Calculated properties

| Formula | Symmetry | System | Functional | Remark | Result | measured |
|---|---|---|---|---|---|---|
| MgZrPdCd | F4̄3m | - | PBEsol+DMFT | - | maximum dynamically screened moment of a d shell in the paramagnetic state 0.000 Bohr magnetons; max. instantaneous d moment 0.696 Bohr magnetons; mass enhancement m*/m 1.004 | - |
| MgCo2BiO6 | R3 | at 16 GPa | PET-OMat-S (machine-learned potential) | - | mean atomic volume 9.5 A^3/atom | - |
| TiCo | P4/mmm | in the TiIr lattice | PBEsol+SOC | - | calculated band-gap energy 0.00 eV | unstrained TiCo (Pm-3m): band gap 0 eV (a metal, no gap) |
| In₃GaAs₃Bi | P4/mmm | - | GGA-PBEsol | - | mean atomic volume 23.9 A^3/atom | - |
| CuFeBr2I2 | P1 | +2% biaxial strain in the (010) plane | GGA-PBEsol | - | hole eff. mass (directional harmonic avg.) 1.206 m₀; largest local spin magnetic moment μ_spin 3.475 Bohr magnetons; strain energy 1.510 meV per atom; mean in-plane stress σ∥ (positive = tensile) 0.368 GPa | - |
| ZrIn₂ | I4₁/amd | - | r²SCAN | - | mean atomic volume 22.2 A^3/atom | - |
| Be₅Fe | F4̄3m | alternating spin-up and spin-down (001) planes | GGA-PBEsol | - | mean atomic volume 8.1 A^3/atom | - |
| t-ZrO₂ | - | - | PET-OMat-S (machine-learned potential) | - | mean atomic volume 11.6 A^3/atom | volume 11.13 Å³/atom (diffraction) |
| Cu2C3S3 | P-1 | - | PET-OMAD-S (machine-learned potential) | - | incompressibility 44 GPa | - |
| BaCoSe₂O₈ | R3̄ | spin-parallel state | HSE | - | calculated band-gap energy 3.88 eV | - |
| Mn₁₄FeAl | Amm2 | - | SevenNet-0 (machine-learned potential) | without LO-TO splitting | ω_max(Γ) 411 cm-1 | - |
| CaSiSe3 | Pm-3m | - | GAM | - | lowest zone-centre optic mode frequency (negative when imaginary) -153.0 cm-1 | - |